rhombohedral LiCu2Rh3S6 (space group R-3)
functional: DFT (PBEsol)
elastic Debye temperature θD: 232.9 K

HfSe2I2 (space group C2/m)
functional: PET-OMat-S+D3(BJ) (machine-learned potential)
Voigt–Reuss–Hill shear modulus: 11.90 GPa
E_VRH: 29.83 GPa
νH: 0.254

rhombohedral MgPb3SnS5 (space group R3m)
functional: DFT-LDA
average volume per atom: 22.9 Å3/atom

HfZrGe2 (space group P4/mmm)
functional: PET-OMAD-S (machine-learned potential)
bulk modulus B: 116 GPa

MnRh2 (space group C2/m)
functional: r2SCAN meta-GGA
remark: not the ground state
average volume per atom: 13.9 Å3/atom

MgZn2S2Te (space group P3m1)
functional: DFT (PBEsol)
average volume per atom: 23.2 Å3/atom

CsCl-type ScRh
functional: DFT-LDA
average volume per atom: 15.7 Å3/atom
measured: volume = 16.45 Å³/atom (diffraction)

rhombohedral CdBeZn2S4 (space group R3m)
functional: DFT (PBEsol)
lowest Γ-point phonon frequency excluding acoustic modes (imaginary reported as negative): 41.63 cm⁻¹
mean electronic dielectric constant ε∞: 6.003
lattice thermal conductivity perpendicular to the c axis at room temperature: 8.985 W m-1 K-1
mean long-wavelength refractive index: 2.450

tetragonal ordered SrS0.25Se0.75 (space group P4/mmm)
functional: PET-OMAD-S (machine-learned potential)
bulk modulus B: 47 GPa

MgAg2SiSe4 (space group I-42m)
functional: PBEsol+D3(BJ)-ATM
second-order elastic constant C44: 16.99 GPa
highest phonon frequency at q = 0 for the cell used in the calculation: 412.9 cm⁻¹
νH: 0.401
polycrystalline longitudinal sound velocity: 3.952 km s⁻¹
polycrystalline shear wave velocity: 1.604 km s⁻¹
elastic Debye temperature θD: 187.9 K

zinc-blende MgSe (space group F-43m), at 1.5 GPa
functional: DFT (PBEsol)
bulk modulus B: 54 GPa
measured: MgSe (Fm-3m): bulk modulus = 62.8 GPa (powder, energy-dispersive X-ray diffraction under pressure)

trigonal CsCu3O2 (space group P-3m1)
functional: r2SCAN meta-GGA
remark: without LO-TO splitting
maximum zone-center phonon frequency (no LO-TO splitting): 635 cm⁻¹